DFT results

MACE-MPA-0 (machine-learned potential) run on V6AlGa in Pm-3 finished: enthalpy of formation = -0.17 eV atom⁻¹
PET-OMat-S (machine-learned potential) run on MgCdGe2BiAs3 in P1 finished: G_Hill = 20.23 GPa, VRH Young's modulus = 52.58 GPa, Γ-point frequency of the computational cell's topmost phonon branch = 275.8 cm-1, mixing enthalpy with respect to I-4 MgCdGe2As4 and I-4 MgCdGe2Bi4 = 16.14 meV/atom, Poisson's ratio (Hill) = 0.299, polycrystalline longitudinal sound velocity = 3.657 km s⁻¹
r2SCAN run on CaMgO2 (calcium magnesium oxide) in Pmmn, #59, (001) plane strained biaxially by +0.8% (remark: without LO-TO splitting) finished: ω_max(Γ) = 542 cm-1
rVV10 run on SnH4 (tin tetrahydride) in C2/c, #15 finished: lowest zone-center optical phonon frequency (negative if imaginary) = 25.26 cm-1
HISS run on Ta3Ni intermetallic in Pm-3n, #223 finished: G_Hill = 108.5 GPa, VRH Young's modulus = 280.4 GPa, elastic stiffness coefficient c11 = 450.1 GPa, elastic stiffness coefficient c12 = 111.0 GPa, elastic stiffness coefficient c44 = 79.88 GPa, Γ-point frequency of the computational cell's topmost phonon branch = 292.5 cm-1
SevenNet-0 (machine-learned potential) run on Al4BAs4Sb in R3m finished: atomic volume = 22.6 A^3/atom
r2SCAN run on NaYF4 (sodium yttrium fluoride) in P4/mmm, #123 finished: enthalpy of formation = -4.02 eV atom⁻¹ [measured: NaYF4 (alloy, P-6): formation enthalpy = -2311 kJ/mol (298 K, oxide melt solution calorimetry)]
r2SCAN run on ordered Na0.5Li2.5H2At in C222, #21 (remark: doubtful) finished: average electron effective mass = 0.36 m_e